First-principles data

According to revTPSS, Zr<sub>2</sub>Se (P4/nmm, tetragonal) has a volume of 21.0 Å³/atom. Measurements on Zr2Se (Pnnm) find a volume of 19.91 Å³/atom (diffraction).

At the DFT-r2SCAN level, Zn<sub>3</sub>AuSr (I4mm, tetragonal) shows a volume of 20.6 Å³/atom.

At the DFT-r2SCAN level, AuCs<sub>2</sub>H<sub>5</sub> (I4mm, tetragonal) shows a volume of 23.1 Å³/atom.

At the DFT-r2SCAN level, AlGaN<sub>2</sub> (R-3m, rhombohedral) (+2.25% axial strain in the [0001] direction) shows a volume of 9.0 Å³/atom.

According to DFT-r2SCAN, Al<sub>3</sub>BN<sub>4</sub> (P-43m, cubic) has a volume of 9.2 Å³/atom.

According to DFT-PBEsol, ZnHgMg<sub>2</sub>S<sub>4</sub> (I-42m, tetragonal) has a volume of 22.3 Å³/atom.

According to DFT-PBEsol, AuZr (P4/nmm, tetragonal) has a volume of 19.3 Å³/atom.

According to DFT-PBEsol, pyrite-type SnO2 (Pa-3) (-0.5% uniaxial strain along [111]) has a volume of 11.1 Å³/atom. Measurements on unstrained SnO2 (P42/mnm) find a volume of 11.92 Å³/atom (diffraction).

At the DFT-PBEsol level, Mg<sub>2</sub>SrH<sub>6</sub> (P-31m, trigonal) (under biaxial strain of -2.25% in the (11-20) plane) shows a volume of 12.4 Å³/atom.

At the rVV10 level, 2H-chromium disulfide shows a volume of 16.8 Å³/atom.

At the DFT-PBEsol level, Sr6SeSTe4 (C2/m) shows a volume of 33.2 Å³/atom.

At the DFT-PBEsol level, GaPtSrBa (R3m, rhombohedral) shows a volume of 34.5 Å³/atom.

According to mBEEF, ZrRb<sub>2</sub>ClI<sub>2</sub>Br<sub>3</sub> (Fmm2, orthorhombic) has a volume of 38.9 Å³/atom.

According to DFT (LDA), copper chromium diselenide (CuCrSe<sub>2</sub>) (R3m, rhombohedral) (under 15 GPa) has a volume of 15.7 Å³/atom. As measured, CuCrSe2 (R3m) at ambient pressure has a volume of 18.89 Å³/atom (diffraction).

According to rVV10, AgHS (Aem2, orthorhombic) (under biaxial strain of -1.5% in the (100) plane) has a volume of 18.8 Å³/atom.

At the PET-MAD-S 1.6 (machine-learned potential) level, WPt3 (P4/mmm) shows a volume of 15.3 Å³/atom.

At the MACE-MPA-0 (machine-learned potential) level, Mg2ZnO3 (C2/m) shows a volume of 9.8 Å³/atom.

At the AM05 level, Ga<sub>2</sub>Ni<sub>4</sub>LaY (P-6m2, hexagonal) shows a volume of 16.7 Å³/atom.

According to DFT-HSE06, MgCaAsO<sub>4</sub>F (C2/c, monoclinic) (under 8 GPa) has a volume of 11.4 Å³/atom. Experimentally, MgCaAsO4F (C2/c) at ambient pressure has a volume of 12.11 Å³/atom (diffraction).

At the OFR2 level, NbYS<sub>4</sub> (P2/c, monoclinic) shows a volume of 21.2 Å³/atom.

According to OFR2, ilmenite-type magnesium metagermanate (R-3, rhombohedral) (under biaxial strain of +3% in the (10-10) plane) has a volume of 10.1 Å³/atom. As measured, unstrained MgGeO3 (R-3) has a volume of 9.67 Å³/atom (diffraction).

At the PET-OMat-S (machine-learned potential) level, Al<sub>2</sub>Ga<sub>3</sub>As<sub>4</sub>Sb (R3m, rhombohedral) shows a volume of 24.9 Å³/atom.

According to DFT-r2SCAN, In<sub>4</sub>BNP<sub>4</sub> (R3m, rhombohedral) has a volume of 20.8 Å³/atom.

At the DFT-HSE06 level, ZnPb<sub>5</sub>Se<sub>2</sub>Te<sub>4</sub> (P3m1, trigonal) shows a volume of 40.6 Å³/atom.